Computed values

BaPa2S6 (P-31m)
functional: HSE
calculated VBM–CBM gap: 2.90 eV

monoclinic Ba7Sr5Mo4N16 (P21)
functional: r²SCAN
calculated VBM–CBM gap: 2.42 eV

Y4GeSe3 (I4/mmm)
functional: HSE
calculated VBM–CBM gap: 0.00 eV

orthorhombic La3RhPd2In2Sn (Amm2)
functional: r²SCAN
calculated VBM–CBM gap: 0.00 eV

monoclinic La4TcCl5 (C2/m)
functional: HSE
calculated VBM–CBM gap: 0.00 eV

tetragonal Sc2ZrGaC (P4/mmm)
functional: r²SCAN
calculated VBM–CBM gap: 0.00 eV

tetragonal Au4Zn4Sn (I4/m)
functional: r²SCAN
calculated VBM–CBM gap: 0.00 eV

tetragonal Ag3MnSe4 (I-42m)
functional: HSE
calculated VBM–CBM gap: 0.00 eV

Ag2PbZrF8 (Pmmm)
functional: HSE
calculated VBM–CBM gap: 4.86 eV

rhombohedral In2Se3 (R-3c)
functional: HSE
calculated VBM–CBM gap: 0.11 eV
measured: In2Se3 (alpha, layered rhombohedral (3R), R3m): band gap = 1.4 eV (photoluminescence)

PdSe2S4Cl2 (P-1)
functional: HSE
calculated VBM–CBM gap: 2.30 eV

C12H12FeN10O2 (P21/c)
functional: HSE
calculated VBM–CBM gap: 2.94 eV

orthorhombic Cu3VSe2S2 (Cmm2)
functional: HSE
calculated VBM–CBM gap: 1.79 eV

triclinic C13H19Cl2NO (P-1)
functional: HSE
calculated VBM–CBM gap: 3.87 eV

monoclinic La2Mn3Sb3O14 (C2/m)
functional: HSE
calculated VBM–CBM gap: 2.42 eV

CsYSnCl6 (P312)
functional: HSE
calculated VBM–CBM gap: 4.82 eV

rhombohedral Cs4La3YS8 (R-3m)
functional: r2SCAN+rVV10
calculated VBM–CBM gap: 2.66 eV

Cu3Mg(OH)6Cl2 (P-3m1)
functional: HSE
calculated VBM–CBM gap: 3.81 eV

Ag2CuCoO4 (P2/m)
functional: HSE
calculated VBM–CBM gap: 1.37 eV

monoclinic SrCm2F8 (C2/m)
functional: r²SCAN
calculated VBM–CBM gap: 4.81 eV

hexagonal Ti6PtSb2 (P-62m)
functional: r²SCAN
calculated VBM–CBM gap: 0.00 eV

orthorhombic LiPbScO4 (Imma)
functional: r²SCAN
calculated VBM–CBM gap: 1.74 eV

monoclinic Na2CeUS4 (P2/m)
functional: HSE
calculated VBM–CBM gap: 0.68 eV

hexagonal elpasolite Cs2NaCrF6
functional: HSE
calculated VBM–CBM gap: 5.86 eV